Simulation summary

formula, space group, functional, remark, result, lab value
Mo7Zr, P4/mmm, EAM (force field), -, lowest zone-center optical phonon frequency (negative if imaginary) 147.7 1/cm, -
CaFeGe2Pd, I-4m2, r2SCAN, not the ground state, transverse sound velocity vt of the polycrystalline aggregate 2.531 km s⁻¹; Debye characteristic temperature from elastic data 320.5 K, -
AuMnO2, R-3m, BLYP, -, magnetic moment 1.00 μ_B/atom, -
dhcp Pd, -, MEAM (force field), -, atomic volume 14.7 A^3/atom, Pd (Fm-3m): volume = 14.75 Å³/atom (diffraction)
CeK3P2S8, P21/c, HSE06, -, calculated band gap 3.55 eV, -
La3TaSe7, Cmcm, r2SCAN, -, hole effective mass (harmonic mean over directions) 0.344 m_0, -
BaNiSn3, I4mm, PBEsol+DMFT, -, largest paramagnetic-state d-shell local moment at long times 0.048 μB; maximum equal-time d-shell moment 0.943 μB; quasi-particle mass in units of the bare band mass 1.098, -
C2H6N4Se2, P21/c, RS-DDH, -, calculated minimum direct band gap 2.958 eV, -